DFT results

Compound, Space group, Case, Theory, Remark, Result, observed
tetragonal YMn4Al7Te16, P-4, -, HSE06, -, maximum atomic magnetic moment μ_max 4.51 Bohr magnetons; saturation magnetization 0.00 T; FM stabilisation energy against the most favourable competing order -3 meV per magnetic atom, -
orthorhombic Nb8O, Fmmm, -, r²SCAN, -, ρ 8.32 g/cm3; formation energy with respect to competing phases 28 meV/atom; cohesion energy 6.50 eV atom⁻¹; Fermi-level density of states 0.73 per eV per atom, -
tetragonal NbO2 (niobium dioxide), I41/a, -, HSE06, -, HSE06 bulk modulus 235 GPa; HSE06 shear modulus G 96 GPa; elastic modulus E at the HSE06 level 253 GPa, "NbO2 (distorted rutile (alpha), I41/a): bulk modulus 230 GPa (powder, equation of state from x-ray diffraction); NbO2 (tetragonal, I41/a): shear modulus 97.19 GPa (296 K, Hill average from single-crystal constants, ultrasonic pulse)"
cubic Sr4Zn4Ge19 (211), I-43m, -, r²SCAN, may be polar, surface formation energy 0.86 J/m2, -
monoclinic AuTaNb2O8, C2/c, -, r²SCAN, -, atomic volume 13.8 Å3/atom, -
triclinic YB3O6 (yttrium metaborate), P1, -, r²SCAN, -, bulk modulus B_0 61 GPa, -
R8 tin, -, -, PBEsol, -, G 19 GPa; elastic modulus (E) 48 GPa, "Sn (β, I41/amd): shear modulus 18 GPa, Young's modulus 49.9 GPa (293 K)"
orthorhombic SrLa4NiS4, Cmcm, -, r²SCAN, -, magnetic moment per atom 0.00 Bohr magnetons per atom, -
MoTeO6, P21, (102) surface, r2SCAN+U, -, surface formation energy 0.84 J/m2, -
tetragonal Cd15PbGe8Si8P32 (101), P-4, -, r²SCAN, -, surface formation energy 0.72 J/m2, -
cubic MnCoPdSn, F-43m, -, r²SCAN, -, atomic volume 15.2 Å3/atom, -
orthorhombic RaSi, P212121, -, r²SCAN, -, atomic volume 34.3 Å3/atom, -
hexagonal Na3As (sodium arsenide), P63/mmc, -, "the study of doping limits (r2SCAN+rVV10, against HSE06's band edges)", -, depth of the n-type pinning level below the bottom of the conduction band -0.93 eV, -
OsSeS, P213, -, HSE06, -, formation energy from the elements -0.42 eV atom⁻¹, -
orthorhombic Pd5Sn, Cmmm, -, r²SCAN, -, atomic volume 15.6 Å3/atom, -
orthorhombic K3Gd3O5NH, Cmc21, -, r²SCAN, -, G 45 GPa; elastic modulus (E) 113 GPa, -
tetragonal Be2SiC2, P-4m2, -, r²SCAN, -, calculated VBM–CBM gap 1.09 eV, -
beta-PbO, Pbcm, -, HSE06, -, calculated VBM–CBM gap 2.96 eV, band gap 2.8 eV (massicot)
Se48S7, C2, interstitial H, "r2SCAN+rVV10, against HSE06's band edges", relaxed again to an a axis 13% shorter than its try's, "donor ionisation energy (E_C − E_D) 1.31 eV; acceptor ionization energy ΔE_A from the valence band edge 0.86 eV; ionization energy of the deepest defect level, measured from the nearer band edge 0.85 eV; H⁺ interstitial formation energy at the valence band edge 0.85 eV", -
tetragonal Sr4GeTe2, I-42d, -, r2SCANh, -, atomic volume 34.6 Å3/atom, -
Ni2Ge, P63/mmc, -, r²SCAN, -, formation energy from the elements -0.23 eV atom⁻¹, Ni2Ge (Pnma): formation enthalpy -110.1 kJ/mol
triclinic Cs7GeAs7S15, P1, -, r2SCAN+rVV10, -, ρ 3.52 g/cm3; formation energy with respect to competing phases 39 meV/atom; cohesion energy 3.34 eV atom⁻¹, -
trigonal ScMgHfGaB5, P-3m1, -, r²SCAN, -, bulk modulus B_0 156 GPa, -
NaV8S10, Pmm2, -, r²SCAN, -, ρ 3.78 g/cm3; formation energy with respect to competing phases 39 meV/atom; cohesion energy 4.86 eV atom⁻¹, -
YSc15SnSi15O56, C2, -, r²SCAN, -, formation energy from the elements -3.32 eV atom⁻¹, -
triclinic MnGaO3, P-1, -, r²SCAN, -, bulk modulus B_0 145 GPa, -
ScFePd2, I4/mmm, -, r²SCAN, -, formation energy from the elements -0.48 eV atom⁻¹, -
TaWCuAl3, P63mc, -, r²SCAN, -, bulk modulus B_0 189 GPa, -
TlCd2O2(BO3), Pbam, -, r²SCAN, -, bulk modulus B_0 132 GPa, -
cubic MgWO4 (magnesium tungstate), P-43m, (100) slab, r²SCAN, -, surface formation energy 0.79 J/m2, -
tetragonal Li2Mg3SnP4, I-42m, -, HSE06, -, calculated VBM–CBM gap 2.00 eV, -
monoclinic Na3AuAl4Si8O24, P2, -, "the study of doping limits (r2SCAN, against HSE06's band edges)", -, depth of the n-type pinning level below the bottom of the conduction band 5.20 eV, -